Simulation summary

crystal & symmetry & case & functional & theoretical band-gap energy [eV] & measured \\
\hline
CSiTa2 & Imm2 & constrained to the W2SiC lattice & HSE & 0.0 & - \\
HgMg6O7 & Immm & - & HSE & 2.3 & - \\
S2Si & Pna21 & +0.75% (001) biaxial strain & HSE & 4.2 & - \\
In2O2Sr2Te3 & C2/m & - & HISS & 1.4 & - \\
BP & Fmm2 & - & evGW@r²SCAN & 0.7 & BP (F-43m): band gap = 2.0 eV (300 K) \\
Ga3TiZn3 & R-3m & - & HSEsol & 0.0 & - \\
SrCaO2 & I41/amd & +3% uniaxial strain along [110], other dimensions held & LDA & 3.3 & - \\
Ge3S4Te2 & P-3m1 & constrained to the Hf3S4Te2 lattice & HSE & 0.0 & - \\
Cs2KLa3Te6 & C2/m & - & HSE & 2.3 & - \\
anti-ReO3 Cu3N & - & - & LDA & 0.2 & optical gap = 1.92 eV (anti-ReO3, UV-vis absorption) \\
CsO3RbSn2 & C2 & - & r²SCAN & 1.8 & - \\
O2Ti & P3221 & - & DD-PBE0 & 6.0 & O2Ti (phase not stated): band gap = 3.12 eV (300 K) \\